Calculated properties

According to the RPA on formation and cohesion (on r²SCAN's orbitals), TlScS2 [P63/mmc] has a RPA cohesive energy of 4.50 eV/atom and a RPA energy of formation ΔEf of -1.59 eV/atom.
At the the RPA on formation and cohesion (on r²SCAN's orbitals) level, Sc3Tl4 [R-3] shows a RPA cohesive energy of 3.15 eV/atom and a RPA energy of formation ΔEf of -0.20 eV/atom.
At the the RPA on formation and cohesion (on r²SCAN's orbitals) level, L12 Fe3Ge shows a RPA cohesive energy of 4.17 eV/atom and a RPA energy of formation ΔEf of -0.039 eV/atom.
At the the RPA on formation and cohesion (on r²SCAN's orbitals) level, BaSn [Cmcm] shows a RPA cohesive energy of 3.38 eV/atom.
At the the RPA on formation and cohesion (on r²SCAN's orbitals) level, LiBrO4·3H2O [P63mc] shows a RPA cohesive energy of 3.03 eV/atom and a RPA energy of formation ΔEf of -0.785 eV/atom.
At the the RPA on formation and cohesion (on r²SCAN's orbitals) level, Zn5TeSe4 [I-4m2] shows a RPA cohesive energy of 2.55 eV/atom and a RPA energy of formation ΔEf of -0.83 eV/atom.
At the the RPA on formation and cohesion (on r²SCAN's orbitals) level, CaMgS2 [R-3m] shows a RPA cohesive energy of 4.17 eV/atom and a RPA energy of formation ΔEf of -2.07 eV/atom.
At the the RPA on formation and cohesion (on r²SCAN's orbitals) level, BaCd [Pm-3m] shows a RPA cohesive energy of 1.72 eV/atom and a RPA energy of formation ΔEf of -0.31 eV/atom.
According to the RPA on formation and cohesion (on r²SCAN's orbitals), CdAsP [I212121] has a RPA cohesive energy of 2.49 eV/atom.
According to the RPA on formation and cohesion (on r²SCAN's orbitals), silicon nitride imide [Cmc21] has a RPA cohesive energy of 5.26 eV/atom and a RPA energy of formation ΔEf of -1.00 eV/atom.
According to the RPA on formation and cohesion (on r²SCAN's orbitals), Ca5Al2 [Ibam] has a RPA cohesive energy of 2.17 eV/atom and a RPA energy of formation ΔEf of -0.14 eV/atom.
At the the RPA on formation and cohesion (on r²SCAN's orbitals) level, Sc2O3 [R-3c] shows a RPA cohesive energy of 6.88 eV/atom and a RPA energy of formation ΔEf of -3.84 eV/atom. Experimentally, Sc2O3 (Ia-3) has a cohesive energy of 7.07 eV per atom (heats of formation) and a formation enthalpy of -1908.7 kJ/mol (298 K).
At the the RPA on formation and cohesion (on r²SCAN's orbitals) level, cubic spinel cadmium indate shows a RPA cohesive energy of 3.97 eV/atom.
At the the RPA on formation and cohesion (on r²SCAN's orbitals) level, Mg2Ni6B [Fm-3m] shows a RPA cohesive energy of 3.99 eV/atom and a RPA energy of formation ΔEf of -0.23 eV/atom.
At the the RPA on formation and cohesion (on r²SCAN's orbitals) level, Cd5TeS4 [I-4m2] shows a RPA cohesive energy of 2.52 eV/atom and a RPA energy of formation ΔEf of -0.70 eV/atom.
According to the RPA on formation and cohesion (on r²SCAN's orbitals), PbRuF6 [P-1] has a RPA cohesive energy of 3.73 eV/atom and a RPA energy of formation ΔEf of -1.99 eV/atom.
At the the RPA on formation and cohesion (on r²SCAN's orbitals) level, strontium disilicide [P4332] shows a RPA cohesive energy of 3.86 eV/atom and a RPA energy of formation ΔEf of -0.37 eV/atom. Experiment gives SrSi2 (I41/amd) a formation enthalpy of -120.9 kJ/mol (298 K, Knudsen effusion mass spectrometry and weight loss).
According to the RPA on formation and cohesion (on r²SCAN's orbitals), C5H10N2F2 [C2/c] has a RPA cohesive energy of 3.99 eV/atom and a RPA energy of formation ΔEf of -0.32 eV/atom.
At the the RPA on formation and cohesion (on r²SCAN's orbitals) level, C5H11PN2F4 [P-1] shows a RPA cohesive energy of 3.97 eV/atom and a RPA energy of formation ΔEf of -0.62 eV/atom.
At the the RPA on formation and cohesion (on r²SCAN's orbitals) level, chalcopyrite copper indium sulfide shows a RPA cohesive energy of 3.43 eV/atom and a RPA energy of formation ΔEf of -0.63 eV/atom. When it is measured, the formation enthalpy is -222 kJ/mol (give or take 0.034, from 902 to 1,110 K, by Knudsen-cell mass spectrometry).
According to the RPA on formation and cohesion (on r²SCAN's orbitals), orthorhombic antimony sulfide has a RPA cohesive energy of 3.04 eV/atom and a RPA energy of formation ΔEf of -0.31 eV/atom. When it is measured, the cohesive energy is 3.12 eV per atom (heats of formation) and the formation enthalpy is -0.312 eV/atom (298 K).
At the the RPA on formation and cohesion (on r²SCAN's orbitals) level, SrPd [Cmcm] shows a RPA cohesive energy of 3.16 eV/atom and a RPA energy of formation ΔEf of -0.61 eV/atom.
According to the RPA on formation and cohesion (on r²SCAN's orbitals), NiCuAl [Cmcm] has a RPA cohesive energy of 3.96 eV/atom and a RPA energy of formation ΔEf of -0.38 eV/atom.
At the the RPA on formation and cohesion (on r²SCAN's orbitals) level, L10 MnGa shows a RPA cohesive energy of 2.82 eV/atom.